Computed values

According to MEAM (force field), fcc Ir (Fm-3m) (at 10 GPa) has a volume of 13.8 Å³/atom. Experimentally, Ir (Fm-3m) at ambient pressure has a volume of 14.15 Å³/atom (diffraction).